Simulation summary

With DFT (r2SCAN), we obtain for hexagonal CdCaGe in P-62m an average linear thermal expansion coefficient at 100 K of 13.6 ppm/°C, an average linear thermal expansion coefficient at 200 K of 17.0 ppm/°C, an average linear thermal expansion coefficient at 300 K of 17.8 ppm/°C, an average linear thermal expansion coefficient at 400 K of 18.1 ppm/°C, an average linear thermal expansion coefficient at 500 K of 18.3 ppm/°C and an average linear thermal expansion coefficient at 700 K of 18.5 ppm/°C.
With DFT (r2SCAN), we obtain for Fe2Si in P-3m1 an average linear thermal expansion coefficient at 100 K of 4.4 ppm/°C, an average linear thermal expansion coefficient at 200 K of 9.2 ppm/°C, an average linear thermal expansion coefficient at 300 K of 10.9 ppm/°C, an average linear thermal expansion coefficient at 400 K of 11.7 ppm/°C, an average linear thermal expansion coefficient at 500 K of 12.2 ppm/°C and an average linear thermal expansion coefficient at 700 K of 12.7 ppm/°C.
With r2SCAN+rVV10, we obtain for black P in Cmce an average linear thermal expansion coefficient at 100 K of 4.9 ppm/°C, an average linear thermal expansion coefficient at 200 K of 6.7 ppm/°C, an average linear thermal expansion coefficient at 300 K of 7.3 ppm/°C, an average linear thermal expansion coefficient at 400 K of 7.6 ppm/°C, an average linear thermal expansion coefficient at 500 K of 7.7 ppm/°C and an average linear thermal expansion coefficient at 700 K of 7.8 ppm/°C. As measured, it has a linear thermal expansion coefficient of 8.47 10⁻⁶/K (A17 orthorhombic, 298 to 750 K, synchrotron powder XRD).
With DFT (r2SCAN), we obtain for Pd16S7 in I-43m an average linear thermal expansion coefficient at 100 K of 8.6 ppm/°C, an average linear thermal expansion coefficient at 200 K of 11.5 ppm/°C, an average linear thermal expansion coefficient at 300 K of 12.3 ppm/°C, an average linear thermal expansion coefficient at 400 K of 12.7 ppm/°C, an average linear thermal expansion coefficient at 500 K of 12.9 ppm/°C and an average linear thermal expansion coefficient at 700 K of 13.1 ppm/°C.
Calculations on triclinic RuSi4P4 in P1 with DFT (r2SCAN) yield an average linear thermal expansion coefficient at 100 K of 1.2 ppm/°C, an average linear thermal expansion coefficient at 200 K of 3.5 ppm/°C, an average linear thermal expansion coefficient at 300 K of 4.8 ppm/°C, an average linear thermal expansion coefficient at 400 K of 5.4 ppm/°C, an average linear thermal expansion coefficient at 500 K of 5.7 ppm/°C and an average linear thermal expansion coefficient at 700 K of 5.9 ppm/°C.
Calculations on cubic Al2Sc6O in Fm-3m with DFT (r2SCAN) yield an average linear thermal expansion coefficient at 1000 K of 12.4 ppm/°C and an average linear thermal expansion coefficient at 1300 K of 12.5 ppm/°C.
Calculations on InP with r2SCAN+rVV10 yield an average linear thermal expansion coefficient at 100 K of 0.8 ppm/°C, an average linear thermal expansion coefficient at 200 K of 3.4 ppm/°C, an average linear thermal expansion coefficient at 300 K of 4.3 ppm/°C, an average linear thermal expansion coefficient at 400 K of 4.7 ppm/°C, an average linear thermal expansion coefficient at 500 K of 4.9 ppm/°C and an average linear thermal expansion coefficient at 700 K of 5.1 ppm/°C. When it is measured, the linear thermal expansion coefficient is 4.75 10⁻⁶/K (cubic, single crystal, 300 K).
Calculations on D022 Al3V in I4/mmm with DFT (r2SCAN) yield an average linear thermal expansion coefficient at 1000 K of 10.9 ppm/°C and an average linear thermal expansion coefficient at 1300 K of 11.0 ppm/°C.
With DFT (r2SCAN), we obtain for orthorhombic CrLaOS2 in Pnma an average linear thermal expansion coefficient at 1000 K of 10.9 ppm/°C and an average linear thermal expansion coefficient at 1300 K of 11.0 ppm/°C.
With DFT (r2SCAN), we obtain for pyrochlore Zr2La2O7 an average linear thermal expansion coefficient at 100 K of 5.7 ppm/°C, an average linear thermal expansion coefficient at 200 K of 8.5 ppm/°C, an average linear thermal expansion coefficient at 300 K of 9.7 ppm/°C, an average linear thermal expansion coefficient at 400 K of 10.3 ppm/°C, an average linear thermal expansion coefficient at 500 K of 10.6 ppm/°C and an average linear thermal expansion coefficient at 700 K of 10.9 ppm/°C. Measurements on it find a linear thermal expansion coefficient of 9.5 10⁻⁶/K (mean value).
With r2SCAN+U, we obtain for spinel Ga2MnO4 an average linear thermal expansion coefficient at 1000 K of 8.7 ppm/°C and an average linear thermal expansion coefficient at 1300 K of 8.8 ppm/°C.
Calculations on trigonal In3Y9N2 in P-3m1 with DFT (r2SCAN) yield an average linear thermal expansion coefficient at 1000 K of 12.4 ppm/°C and an average linear thermal expansion coefficient at 1300 K of 12.5 ppm/°C.
Calculations on orthorhombic-I HfO2 in Pbca with DFT (r2SCAN) yield an average linear thermal expansion coefficient at 1000 K of 7.3 ppm/°C and an average linear thermal expansion coefficient at 1300 K of 7.4 ppm/°C.
With DFT (r2SCAN), we obtain for Ni16Ta6Si7 G phase an average linear thermal expansion coefficient at 1000 K of 9.2 ppm/°C and an average linear thermal expansion coefficient at 1300 K of 9.3 ppm/°C.
With DFT (r2SCAN), we obtain for Heusler InZrNi2 in Fm-3m an average linear thermal expansion coefficient at 1000 K of 13.2 ppm/°C and an average linear thermal expansion coefficient at 1300 K of 13.3 ppm/°C.
Calculations on L10 FePt in P4/mmm with DFT (r2SCAN) yield an average linear thermal expansion coefficient at 1000 K of 12.3 ppm/°C.
With DFT (r2SCAN), we obtain for cubic AgCu7 in Fm-3m an average linear thermal expansion coefficient at 1000 K of 16.9 ppm/°C.
Calculations on monoclinic MoGd2O6 with DFT (r2SCAN) yield an average linear thermal expansion coefficient at 1000 K of 11.3 ppm/°C and an average linear thermal expansion coefficient at 1300 K of 11.3 ppm/°C.
Calculations on YAlO3 in Pnma with DFT (r2SCAN) yield an average linear thermal expansion coefficient at 100 K of 2.0 ppm/°C, an average linear thermal expansion coefficient at 200 K of 5.0 ppm/°C, an average linear thermal expansion coefficient at 300 K of 6.9 ppm/°C, an average linear thermal expansion coefficient at 400 K of 7.8 ppm/°C, an average linear thermal expansion coefficient at 500 K of 8.4 ppm/°C and an average linear thermal expansion coefficient at 700 K of 8.9 ppm/°C. Experimentally, it has a linear thermal expansion coefficient of 9 10⁻⁶/K (perovskite, single crystal).
With DFT (r2SCAN), we obtain for orthorhombic perovskite ZnGeO3 an average linear thermal expansion coefficient at 1000 K of 10.4 ppm/°C and an average linear thermal expansion coefficient at 1300 K of 10.5 ppm/°C.
With DFT (r2SCAN), we obtain for zircon-type LuVO4 in I41/amd an average linear thermal expansion coefficient at 1000 K of 5.2 ppm/°C and an average linear thermal expansion coefficient at 1300 K of 5.3 ppm/°C.
Calculations on L21-AlTiNi2 with DFT (r2SCAN) yield an average linear thermal expansion coefficient at 1000 K of 11.9 ppm/°C and an average linear thermal expansion coefficient at 1300 K of 12.1 ppm/°C.
Calculations on cubic ZnCd3Te4 in P-43m with r2SCAN+rVV10 yield an average linear thermal expansion coefficient at 100 K of 3.5 ppm/°C, an average linear thermal expansion coefficient at 200 K of 5.5 ppm/°C, an average linear thermal expansion coefficient at 300 K of 6.0 ppm/°C, an average linear thermal expansion coefficient at 400 K of 6.2 ppm/°C, an average linear thermal expansion coefficient at 500 K of 6.2 ppm/°C and an average linear thermal expansion coefficient at 700 K of 6.3 ppm/°C.
Calculations on FeB-type TiB with DFT (r2SCAN) yield an average linear thermal expansion coefficient at 100 K of 1.5 ppm/°C, an average linear thermal expansion coefficient at 200 K of 4.4 ppm/°C, an average linear thermal expansion coefficient at 300 K of 6.0 ppm/°C, an average linear thermal expansion coefficient at 400 K of 6.9 ppm/°C, an average linear thermal expansion coefficient at 500 K of 7.4 ppm/°C and an average linear thermal expansion coefficient at 700 K of 7.9 ppm/°C. Experiment gives it a linear thermal expansion coefficient of 8.6 10⁻⁶/K.
With DFT (r2SCAN), we obtain for hexagonal Pt2YB in P6222 an average linear thermal expansion coefficient at 100 K of 5.3 ppm/°C, an average linear thermal expansion coefficient at 200 K of 6.8 ppm/°C, an average linear thermal expansion coefficient at 300 K of 7.5 ppm/°C, an average linear thermal expansion coefficient at 400 K of 7.9 ppm/°C, an average linear thermal expansion coefficient at 500 K of 8.1 ppm/°C and an average linear thermal expansion coefficient at 700 K of 8.3 ppm/°C.
Calculations on cubic Zn4SeS3 in P-43m with DFT (r2SCAN) yield an average linear thermal expansion coefficient at 1000 K of 8.5 ppm/°C and an average linear thermal expansion coefficient at 1300 K of 8.6 ppm/°C.
With DFT (r2SCAN), we obtain for hexagonal Ru7W in P-6m2 an average linear thermal expansion coefficient at 100 K of 3.6 ppm/°C, an average linear thermal expansion coefficient at 200 K of 5.5 ppm/°C, an average linear thermal expansion coefficient at 300 K of 6.1 ppm/°C, an average linear thermal expansion coefficient at 400 K of 6.3 ppm/°C, an average linear thermal expansion coefficient at 500 K of 6.4 ppm/°C and an average linear thermal expansion coefficient at 700 K of 6.6 ppm/°C.
Calculations on 1T-Ta2CS2 with r2SCAN+rVV10 yield an average linear thermal expansion coefficient at 1000 K of 8.3 ppm/°C and an average linear thermal expansion coefficient at 1300 K of 8.4 ppm/°C.
With DFT (r2SCAN), we obtain for cubic Zn2Mo3N in P4132 an average linear thermal expansion coefficient at 100 K of 5.3 ppm/°C, an average linear thermal expansion coefficient at 200 K of 7.8 ppm/°C, an average linear thermal expansion coefficient at 300 K of 8.8 ppm/°C, an average linear thermal expansion coefficient at 400 K of 9.2 ppm/°C, an average linear thermal expansion coefficient at 500 K of 9.5 ppm/°C and an average linear thermal expansion coefficient at 700 K of 9.7 ppm/°C.
With DFT (r2SCAN), we obtain for trigonal Al2CaSi2 in P-3m1 an average linear thermal expansion coefficient at 1000 K of 12.0 ppm/°C.
With DFT (r2SCAN), we obtain for cubic Cu3Mn in Pm-3m an average linear thermal expansion coefficient at 1000 K of 16.6 ppm/°C.
With r2SCAN+rVV10, we obtain for chalcopyrite SnZnSb2 an average linear thermal expansion coefficient at 1000 K of 7.3 ppm/°C and an average linear thermal expansion coefficient at 1300 K of 7.3 ppm/°C.